CdHg2Zn2S5 (Imm2), on the lattice of CdHg2Zn2Se5 by HSE06 → calculated bandgap 1.14 eV
SnO (stannous oxide) (#31) by GW (G₀W₀@r²SCAN) → calculated bandgap 2.26 eV [experiment: SnO (P4/nmm): band gap 0.7 eV]
Sn2Ir2Mg (#164), ε_biax = -1.5% in the (11-20) plane by HISS+SOC → calculated bandgap 0.00 eV
In7As2Sb5 (#160), -1.5% axial strain in the [11-20] direction by optPBE-vdW → calculated bandgap 0.00 eV
In3Rh2 (#164), -0.8% axial strain in the [0001] direction by PBEsol → calculated bandgap 0.00 eV
Na2ThAu2Te4 (C2/m) by HSE06 → calculated bandgap 1.25 eV
AuAgCs2Te2 (#187), +1% axial strain in the [0001] direction by PBEsol → calculated bandgap 0.00 eV
Zn4BeS3Te2 (#160) by PBEsol → calculated bandgap 0.44 eV
Li2O (Pnma), +2.4% biaxial strain in the (001) plane by HSE06 → calculated bandgap 7.24 eV [experiment: unstrained Li2O (Fm-3m): optical gap 6.6 eV (optical absorption)]
ZnRa2F6 (#164) by r2SCAN → calculated bandgap 6.26 eV
Rb2AuBr3Cl (Amm2) by HSE06 → calculated bandgap 0.00 eV
YScInN3 (P3m1), -2.25% biaxial strain in the (10-10) plane, other dimensions held by PBEsol → calculated bandgap 1.04 eV